Computed values

When layered LiNiO<sub>2</sub> [#166] (+0.75% equibiaxial strain in (0001)) is calculated with PW91, the theoretical band gap is 0.0 eV. When unstrained LiNiO2 (R-3m) is measured, the band gap is 0.4 eV (powder).
We ran DFT (PBE) on monoclinic Co<sub>3</sub>F<sub>8</sub>Zn [#10] and found that its theoretical band gap is 0.5 eV.